DFT results

AgPtIr2W4 in Pmm2 by rSCAN → theoretical band gap 0.00 eV
CsSbTe2 in R3m by r²SCAN → formation energy -0.61 eV per atom
Ru2HgP in Cmcm by r²SCAN → lattice constant a 3.091 Å, lattice constant b 13.44 Å, lattice constant c 6.018 Å, density 11.53 g/cm³, mean distance to the nearest neighbour 2.440 Å, mean distance from Hg to its 13 nearest neighbours 3.037 Å
FeZnNa2F6 in C2/m, superlattice with a 1 + 1 repeat by MACE-MPA-0 (machine-learned potential) → volume 12.5 Å³ per atom
CuPdPtCo2Si in P-4m2, superlattice with a 2 + 2 repeat by GGA-PBEsol → density 10.19 g/cm³, mean distance to the nearest neighbour 2.367 Å, lattice constant a 3.858 Å, lattice constant c 11.20 Å, mean distance from Si to its 8 nearest neighbours 2.357 Å, mean distance from Cu to its 8 nearest neighbours 2.410 Å
AgCuAs2S2 in Pmc2_1, superlattice with a 1 + 1 repeat by PET-OMAD-S (machine-learned potential) → elastic Debye temperature 236.3 K
zircon-type ScPO4 by GGA-PBEsol → theoretical band gap 4.68 eV; vs lab value: optical gap = 7.5 eV (powder, exciton peak in VUV luminescence excitation spectrum)
AuLi2Sb in F-43m by GGA-PBEsol → formation energy -0.55 eV per atom
CoTi2Y in P2_1/m by r²SCAN → volume 18.6 Å³ per atom
Pb2MgCaP4 in I-4, superlattice with a 3 + 3 repeat by r²SCAN → hole mass (harmonic mean over directions) 0.442 m_e
Ni2ZrHfSi4 in P4mm by r²SCAN → formation energy -0.65 eV per atom
Rh2HfAsP in P3m1, superlattice with a 3 + 3 repeat by GGA-PBEsol → formation energy -0.83 eV per atom
HgGeS in Pmmn by optPBE-vdW → volume 27.0 Å³ per atom
Ag2Pd2Rh2ZrHf in Pmmm, superlattice with a 1 + 1 repeat by GGA-PBEsol → theoretical band gap 0.00 eV
Ti10VCr in P-62m, 2 + 2 superlattice by r²SCAN → theoretical band gap 0.00 eV
ZrHfSc2N4 in P4/mmm, superlattice with a 1 + 1 repeat by HSE (remark: doubtful: it includes the strain energy of another functional's geometry) → formation energy -2.07 eV per atom